Computed values

SevenNet-l3i5 (machine-learned potential) gives CuFeMn₂O₆ (R3, No. 146) (remark: without LO-TO splitting) a highest phonon wavenumber at q = 0 (without LO–TO splitting) of 477 1/cm.
MACE-MPA-0 (machine-learned potential) predicts that NiSi₄TiZr₂ (Pm, No. 6) (remark: without LO-TO splitting) has a highest phonon wavenumber at q = 0 (without LO–TO splitting) of 362 1/cm.
CHGNet 0.3.0+D3(BJ) (machine-learned potential) gives 2H-WSe2 (P63/mmc) (+3% uniaxial strain along [11-20], other dimensions held) (remark: without LO-TO splitting) a highest phonon wavenumber at q = 0 (without LO–TO splitting) of 259 1/cm. As measured, unstrained WSe2 (P63/mmc) has a highest zone-centre phonon of 310 cm⁻¹ (resonant Raman scattering).
MACE-MPA-0 (machine-learned potential) predicts that EuHfO₂S (P4/mmm, No. 123) (remark: without LO-TO splitting) has a highest phonon wavenumber at q = 0 (without LO–TO splitting) of 486 1/cm.
GFN1-xTB (tight binding) gives ordered Ga₀.₇₅Al₀.₂₅As (Cm, No. 8) ((001) biaxial strain, ε∥ = +1%, ε⊥ = 0) (remark: without LO-TO splitting) a highest phonon wavenumber at q = 0 (without LO–TO splitting) of 310 1/cm.
PET-OMat-S (machine-learned potential) gives GeSiO4 (Cmmm) (+1.5% biaxial strain in the (001) plane) (remark: without LO-TO splitting) a highest phonon wavenumber at q = 0 (without LO–TO splitting) of 813 1/cm.
PET-OMat-S (machine-learned potential) gives cubic potassium calcium trifluoride (remark: without LO-TO splitting) a highest phonon wavenumber at q = 0 (without LO–TO splitting) of 402 1/cm.
PET-MAD-S 1.6 (machine-learned potential) gives anti-CdCl2-type Cs2O (R-3m) (-2.25% biaxial strain in the (0001) plane, other dimensions held) (remark: doubtful: it relaxed to a cell whose proportions differ from the given one's by over 8%; without LO-TO splitting) a highest phonon wavenumber at q = 0 (without LO–TO splitting) of 276 1/cm.